First-principles data

[HSEsol] Zr-V-Li compound ZrVLi [P4/nmm], under 2.5 GPa: calculated band gap = 0.00 eV
[PET-OMAD-S (machine-learned potential)] Ga2 I4 Se1 [I4/mmm]: elastic constant C44 = 4.80 GPa, Poisson's ratio (Hill average) = 0.288, longitudinal speed of sound in a polycrystal = 2.402 km/s, transverse speed of sound in a polycrystal = 1.310 km/s, elastic Debye temperature = 134.2 K
[r2SCAN] Ba-Ga-Al compound Ba2GaAl [R3m]: energy of formation = -0.38 eV per atom
[PET-OMAD-S (machine-learned potential)] Al3PSb2 [P3m1], +0.8% uniaxial strain along [0001]: mean lattice thermal conductivity at 300 K = 18.52 W/(m K), lattice thermal conductivity across the c axis at 300 K = 20.46 W/(m K), lattice thermal conductivity along the c axis at 300 K = 14.65 W/(m K), mean lattice thermal conductivity at 300 K with a single isotope of each element = 18.75 W/(m K)
[optB88-vdW] As1 H3 K3 Na3 Sb2 [R3] (remark: doubtful: it includes the strain energy of another functional's geometry): energy of mixing from KNaSbH and KNaAsH in the P3m1 structure = 2.326 meV/atom
[TASK] Al3 As2 Ga2 P3 [R3m], -0.5% (0001) biaxial strain: calculated band gap = 2.07 eV
[PET-OMat-S (machine-learned potential)] potassium lanthanum sulfide [R-3m], uniaxial strain ε = -3% along [1-100]: energy relative to the unstrained cell = 5.372 meV/atom, uniaxial stress, positive in tension = -1.906 GPa
[r2SCAN] magnesium cobalt antimonide MgCoSb [F-43m]: lattice constant a = 6.002 Å, density = 6.297 g/cm³, mean distance to the nearest neighbour = 2.599 Å, mean distance from Co to its 8 nearest neighbours = 2.599 Å
[HSE06] B2PSb [R3m], +1% uniaxial strain along [0001]: calculated smallest direct gap = 1.753 eV
[HISS] scandium hafnium nitride Sc2HfN2 [Immm]: calculated band gap = 0.00 eV
[r2SCAN] yttrium tungsten oxide Y6WO12 [R-3], -3% (11-20) biaxial strain: volume = 13.1 Å³ per atom [experiment: unstrained Y6WO12 (R-3): volume = 13.45 Å³/atom (diffraction)]
[r2SCAN] Mg-Y-Co compound MgYCo4 [F-43m]: net moment = 0.93 μB per atom
[HSE06] barium ruthenium iron sulfide BaRuFeS6 [P-6m2]: energy of formation = -0.46 eV per atom
[r2SCAN] Sc-Pd-In compound ScPd2In2 [P-3m1]: volume = 19.9 Å³ per atom
[MACE-MPA-0 (machine-learned potential)] NaBaLaBr6 [P3] (remark: without LO-TO splitting): top optical phonon = 139 cm⁻¹
[PBEsol+D3(BJ)] Ag1 Hg1 Li1 Si1 Te4 [I-4]: energy of formation = -0.14 eV per atom
[RS-DDH] francium thallium indium iodide Fr2TlInI6 [Fm-3m]: calculated band gap = 1.92 eV
[SevenNet-l3i5 (machine-learned potential)] F2 O1 Se2 Sr2 Zn2 [I4/mmm]: volume = 18.2 Å³ per atom
[HSE06] Pd2HfGe2 [I4/mmm]: energy of formation = -0.61 eV per atom
[rSCAN] hafnium scandium gallium antimonide HfSc3Ga4Sb4 [I4mm] (remark: doubtful: it includes the strain energy of another functional's geometry): energy of formation = -0.52 eV per atom
[PET-MAD-S 1.6 (machine-learned potential)] LaNi2PN [Cmcm] (remark: without LO-TO splitting): top optical phonon = 465 cm⁻¹
[HSE06] Nb-Ru-Mo compound NbRuMo4 [P3m1]: energy of formation = -0.03 eV per atom
[HSE06] lead telluride [P6_3/mmc], +2.4% biaxial strain parallel to (11-20), zero out-of-plane strain: calculated smallest direct gap = 0.672 eV [experiment: unstrained PbTe (rocksalt, Fm-3m): smallest direct gap = 0.32 eV (300 K, direct)]
[r2SCAN] C1 N1 Nb2 [I4_1/amd]: volume = 11.0 Å³ per atom
[HSE06] BaCaZn2In2 [P-3m1] (remark: without LO-TO splitting): top optical phonon = 187 cm⁻¹
[PBEsol] C3 N6 Y2 [C2/m] (remark: doubtful): hole mass (harmonic mean over directions) = 1.456 m_e
[MACE-MPA-0 (machine-learned potential)] Ti-Au-Zn compound TiAu2Zn [P4/mmm]: energy of formation = -0.34 eV per atom
[optB88-vdW] Ni-Pd-Ga-Al compound NiPdGaAl [F-43m]: calculated band gap = 0.00 eV
[BEEF-vdW] ScRh2Ni [P4/mmm]: bulk modulus = 164 GPa
[PET-OMAD-S (machine-learned potential)] NbIrSn [F-43m] (remark: without LO-TO splitting): top optical phonon = 193 cm⁻¹
[HSE06+D3] Hf2 S3 Se1 [Pm], -1.5% (100) biaxial strain: longest distance from Hf to its first shell of neighbours = 2.647 Å, strain normal to the (100) plane = 0.542 %
[PBE0] calcium beryllium zinc oxide CaBeZn2O4 [I-42m]: volume = 10.9 Å³ per atom